When Cd₉Hg₂ [P-6m2] is calculated with r2SCAN+rVV10, the volume is 22.0 Å³ per atom.

We ran r²SCAN on Tl2Si2O7 [P41212] and found that its net magnetic moment is 0.00 μB per atom.

We ran r²SCAN on PdK₃H₃ [P4₂/mnm] and found that its formation energy is -0.29 eV per atom.

We ran HSE on Al₃AgAs₂S₂ [P-4m2] and found that its complexity factor of the holes in HSE06 is 0.9, its hole mass in HSE06, in the lightest direction is 0.70 mₑ, its hole mass in HSE06, in the heaviest direction is 1.30 mₑ, its least vertical distance from the holes' band to the next, near its edge, in HSE06 is 0.09 eV, its assured complexity factor of the holes in HSE06 is 0.9 and its assured density-of-states mass of the holes in HSE06 is 0.78 mₑ.

We ran r2SCAN+rVV10 on Zn₂BiLi₃O₆ [C2/m] and found that its volume is 9.9 Å³ per atom.

We ran r²SCAN on Sr23O22(O2)2 [P4mm] (remark: the magnetic order is undecided) and found that its net magnetic moment is 0.04 μB per atom.

We ran HSE on Rb3K9SiTe3F10 [R32] and found that its calculated band gap is 3.35 eV.

We ran r2SCAN+rVV10 on bismuth tetroxide [C2/c] and found that its volume is 14.0 Å³ per atom. Measurements on it find a volume of 13.98 Å³/atom (diffraction).

We ran r2SCAN+rVV10 on AlIn₅Cs₆F₁₈ [P-3m1] and found that its density is 4.97 g/cm³, its energy above competing phases is 46 meV/atom and its cohesive energy is 4.17 eV/atom.

When V₂InCl₆ [P2/m] is calculated with HSE, the calculated least direct gap is 1.48 eV.

We ran r²SCAN on the (110) Nb₄Rh₃O₁₄ surface [P4₂/mnm] and found that its work function is 5.61 eV.

We ran HSE on Sr₃Ga₃Ge₂TaO₁₄ [P321] and found that its net magnetic moment is 0.00 μB per atom.

When CaTaAsO6 [Pna21] is calculated with r²SCAN, the volume is 11.4 Å³ per atom.

When RaBaAlNbO6 [F-43m] is calculated with r²SCAN, the bulk modulus is 171 GPa.

We ran r²SCAN on Th₂Ge₂SiTe [Ama2] and found that its volume is 25.3 Å³ per atom.

We ran r²SCAN on BeLi₂S₂ [Ibam] and found that its shear modulus is 26 GPa and its Young's modulus is 65 GPa.

When ZrTcC2 [Pnma] is calculated with PBE0, the calculated band gap is 0.00 eV.

When PbRb₆Br₈ [R-3] is calculated with r2SCAN+rVV10, the bulk modulus is 17 GPa.

When KNaNi2Rh2AlSi3 [P4mm] is calculated with r²SCAN, the shear modulus is 28 GPa and the Young's modulus is 68 GPa.

When the (0001) Pd₂BiTe₂ surface [P6₃/mmc] is calculated with r²SCAN, the surface energy is 0.14 J/m².

When NiW4S8 [P21/m] is calculated with HSE, the calculated least direct gap is 1.18 eV and the calculated band gap with spin-orbit coupling is 0.86 eV.

When the (100) molybdenum mononitride surface [Pm-3m] is calculated with r²SCAN, the surface energy is 1.79 J/m².

We ran r²SCAN on CsMg₆BF₁₆ [C2/m] and found that its share of the equilibrium shape on its main form of face is 80 %, its flatness of the equilibrium shape is 6.39, its elongation of the equilibrium shape is 1.35 and its formation energy of a 5 nm particle is -3.621 eV per atom.

When TcNb₂B₂ [P4/mbm] is calculated with r²SCAN, the net magnetic moment is 0.00 μB per atom.